First-principles data

Crystal; Space group; System; experimental value; Theory; Result
As1 Sb1; P2/m, #10; -; As1 Sb1 (R-3m): volume = 25.35 Å³/atom (diffraction); r²SCAN+rVV10; volume per atom 26.8 Å³/atom
SrCaFe3RuSi4; P4/nmm; -; -; PBEsol; bulk modulus B 97 GPa
TaSbS4; C2/m; -; -; r²SCAN+rVV10; volume per atom 22.8 Å³/atom
Hf3Sb; Pm-3n; -; Hf3Sb (Fe3P type, I-4): density = 12.37 g/cm³ (X-ray density, X-ray powder diffraction); r2SCAN; "density ρ 12.75 g/cm3; cohesive energy Ec 5.70 eV per atom; N(EF) 1.118 per eV per atom"
simple hexagonal Sn; -; no spin; Sn (A5, I41/amd): density = 7.3 g/cm³ (298 K); r²SCAN+U+rVV10; "density ρ 7.29 g/cm3; N(EF) 0.464 per eV per atom"
Bi2 In3 Li3; R-3m, #166; -; -; r2SCAN; calculated band gap Eg 0.00 eV
Cs4Li2Cu4CoAlF24; P2/m; -; -; r²SCAN+U; bulk modulus B 53 GPa
Cr3TiTe6; P-31m; -; -; r2SCAN; "anisotropy field μ0H_A (self-consistent r2SCAN) -21.6 T; hardness parameter κ from self-consistent r2SCAN calculations 0.00; theoretical limit of the maximum energy product (self-consistent r2SCAN) 0 kJ/m³; magnetisation μ_0M computed with the r²SCAN functional 0.44 T"